Within PBE, rammelsbergite (NiAs2) is found to have a formation enthalpy of -0.2 eV atom⁻¹.

Within PBEsol, In5Al2GaTe8 (C2) is found to have a formation enthalpy of -0.3 eV atom⁻¹.

Within vdW-DF-cx, the titanium tantalum molybdenum silicide TiTaMo2Si8 (C222) (remark: doubtful: it includes the strain energy of another functional's geometry) is found to have a formation enthalpy of -0.5 eV atom⁻¹.

the potassium sodium iodide KNaI2 (R-3m) was studied in PET-MAD-S 1.6 (machine-learned potential), where its formation enthalpy equals -1.7 eV atom⁻¹.

In4GaAs3Sb2 (Cm) was studied in PBE, where its formation enthalpy equals -0.2 eV atom⁻¹.

Within LDA, a nanosheet of 2H-TaS2 (P6_3/mmc) (1-layer) (remark: doubtful: it includes the strain energy of another functional's geometry) is found to have a formation enthalpy of -1.2 eV atom⁻¹.

Within LDA, Sc4Fe3CoRh4 intermetallic (P2/m) (remark: doubtful: it includes the strain energy of another functional's geometry) is found to have a formation enthalpy of -0.5 eV atom⁻¹.

Hf2S2SeTe (Pm) was studied in LDA (remark: doubtful: it includes the strain energy of another functional's geometry), where its formation enthalpy equals -1.4 eV atom⁻¹.

FeSi-type MnSi was studied in PW91 (remark: doubtful: it includes the strain energy of another functional's geometry), where its formation enthalpy equals -0.4 eV atom⁻¹. In experiments on it, the formation enthalpy is -14.48 kcal/mol (298 K).

Pb3STe2 (I4/mmm) was studied in PBEsol, where its formation enthalpy equals -0.4 eV atom⁻¹.

InAlGa2O6 (R3) was studied in PW91, where its formation enthalpy equals -2.1 eV atom⁻¹.

TaAlN2O (Cc) was studied in PBE, where its formation enthalpy equals -1.6 eV atom⁻¹.

Within WC, the platinum silicide Pt2Si (Pnma) is found to have a formation enthalpy of -0.6 eV atom⁻¹. When Pt2Si (I4/mmm) is measured, the formation enthalpy is -213 kJ/mol (298 K).

Within PET-OMat-S (machine-learned potential), hexagonal MoP is found to have a formation enthalpy of -0.7 eV atom⁻¹.

the tantalum iridium silicide TaIrSi (Pnma) was studied in optB88-vdW (remark: doubtful: it includes the strain energy of another functional's geometry), where its formation enthalpy equals -0.7 eV atom⁻¹.

A nanosheet of Ge5SiP6 (Cm) (1-layer) was studied in PBE+D3 (remark: doubtful: it includes the strain energy of another functional's geometry), where its formation enthalpy equals 0.0 eV atom⁻¹.

α-CsCl (Pm-3m) was studied in r2SCAN, where its formation enthalpy equals -2.2 eV atom⁻¹. Measurements on it find a formation enthalpy of -447.3 kJ/mol (298 K, thermochemical tables).

Al2Ga2AsSb3 (Cm) was studied in PET-OMat-S (machine-learned potential), where its formation enthalpy equals -0.2 eV atom⁻¹.

Within r2SCAN+D4, Al2Ga3PAs4 (R3m) (remark: doubtful: it includes the strain energy of another functional's geometry) is found to have a formation enthalpy of -0.5 eV atom⁻¹.

rutile GeO2 (P4_2/mnm) was studied in r2SCAN (remark: doubtful: it includes the strain energy of another functional's geometry), where its formation enthalpy equals -1.9 eV atom⁻¹. Experiment gives GeO2 (P42/mnm) a formation enthalpy of -580.1 kJ/mol (298.15 K).

ZrHfBr7Cl (P1) was studied in r2SCAN (remark: doubtful: it includes the strain energy of another functional's geometry), where its formation enthalpy equals -1.8 eV atom⁻¹.

KHF2 (I4/mcm) was studied in LDA, where its formation enthalpy equals -2.5 eV atom⁻¹. As measured, KHF2 (I4/mcm) has a formation enthalpy of -222.6 kcal/mol, or -2.413 eV/atom (298 K).

Within LDA, CdMg3SeTe3 (Pmm2) is found to have a formation enthalpy of -0.8 eV atom⁻¹.

Na4O12I3Br (R3) was studied in PBE (remark: doubtful: it includes the strain energy of another functional's geometry), where its formation enthalpy equals -0.8 eV atom⁻¹.

Within LDA, the hafnium zirconium titanium silicide HfZrTi2Si8 (Cm) (remark: doubtful: it includes the strain energy of another functional's geometry) is found to have a formation enthalpy of -0.7 eV atom⁻¹.

Within optB88-vdW, a sheet of Sc2SeTe2 (R-3m) (1 layer) (remark: doubtful: it includes the strain energy of another functional's geometry) is found to have a formation enthalpy of -1.4 eV atom⁻¹.

the lithium aluminum silicide LiAlSi (P4/nmm) was studied in rev-vdW-DF2 (remark: doubtful: it includes the strain energy of another functional's geometry), where its formation enthalpy equals -0.2 eV atom⁻¹.

Within PBEsol, the lead aluminum oxide PbAl2O4 (Ama2) is found to have a formation enthalpy of -2.5 eV atom⁻¹.

the gold copper antimonide AuCuSb (Pmm2) was studied in PET-OMat-S (machine-learned potential), where its formation enthalpy equals 0.0 eV atom⁻¹.

Ni4SiGe3 (Pm) was studied in r2SCAN (remark: doubtful: it includes the strain energy of another functional's geometry), where its formation enthalpy equals -0.3 eV atom⁻¹.

Th2Se3S3 (Pm) was studied in LDA, where its formation enthalpy equals -1.5 eV atom⁻¹.

Within PBEsol, SbGe2 (P2) is found to have a formation enthalpy of 0.2 eV atom⁻¹.